1. KAlTe₂ (No. 15): r²SCAN volume 36.1 Å³/atom
2. Sr₂Y₅As₅ (No. 139): r²SCAN+rVV10 volume 29.4 Å³/atom
3. FeOCl-type ScOCl (No. 59): HSE volume 20.8 Å³/atom
4. ordered Ta₀.₅Nb₀.₅S₂ (No. 164): r²SCAN volume 20.4 Å³/atom
5. Ta3Ru2Pt (Pmma): r²SCAN volume 16.0 Å³/atom
6. IrTeI (No. 59): r²SCAN+rVV10 volume 28.6 Å³/atom
7. NaCl-type CdS: r²SCAN volume 20.3 Å³/atom; vs measured: CdS (F-43m): volume 24.81 Å³/atom (diffraction)
8. half-Heusler TiIrSb: r²SCAN+rVV10 volume 19.1 Å³/atom
9. CsBaLaF₆ (No. 107): r²SCAN volume 20.1 Å³/atom
10. Li₈BaCd (No. 12): r²SCAN+rVV10 volume 24.8 Å³/atom
11. Li₂CuAl (No. 129): r²SCAN+rVV10 volume 14.3 Å³/atom
12. YZrCu₄Si₄ (No. 123): r²SCAN volume 14.9 Å³/atom
13. Cu₂ZnSnSe₃S (No. 1): HSE volume 22.6 Å³/atom
14. Li2Tl2Sn7Se9 (Imm2): r²SCAN+rVV10 volume 26.3 Å³/atom
15. NaTaO2 (P-6m2): r²SCAN+rVV10 volume 10.8 Å³/atom
16. BaSn₂(BO₃)₂ (No. 147): r²SCAN volume 17.8 Å³/atom
17. GeBr₂ (No. 31): optB86b-vdW volume 29.5 Å³/atom; vs measured: GeBr2 (P21/c): volume 30.49 Å³/atom (diffraction)
18. Li₄Ge₃Te₆ (No. 5): r²SCAN+rVV10 volume 26.3 Å³/atom
19. Li₄Au₂InSn (No. 160): r²SCAN volume 17.0 Å³/atom
20. HfSe₃ (No. 11): HSE06+D3 volume 22.3 Å³/atom
21. BaSrMg₂Rh (No. 59): r²SCAN volume 33.5 Å³/atom
22. Ba3SiO5 (I4/mcm): r²SCAN+rVV10 volume 16.4 Å³/atom; vs measured: volume 16.62 Å³/atom (diffraction)
23. K₃Cu₈Te₁₀ (No. 71): r²SCAN volume 26.7 Å³/atom
24. KAuO₂ (No. 63): r²SCAN volume 19.1 Å³/atom; vs measured: KAuO2 (Pmmm): volume 15.75 Å³/atom (diffraction)
25. Sr₂LuIn₃O₈ (No. 31): r²SCAN volume 13.5 Å³/atom
26. ReAlSi (No. 8): r²SCAN+rVV10 volume 13.4 Å³/atom
27. Sr4In2N (I41/amd): r²SCAN+rVV10 volume 29.6 Å³/atom
28. Ag₂O (No. 225): r²SCAN volume 15.5 Å³/atom; vs measured: Ag2O (Pn-3m): volume 17.98 Å³/atom (diffraction)
29. LaZnPO (No. 129): r²SCAN volume 18.1 Å³/atom
30. ordered Hf₀.₅Zr₀.₅N (No. 194): r²SCAN volume 11.8 Å³/atom
31. Zr₆N (No. 148): r²SCAN volume 20.6 Å³/atom
32. LiCaFeAs₂ (No. 129): GGA-PBEsol volume 16.8 Å³/atom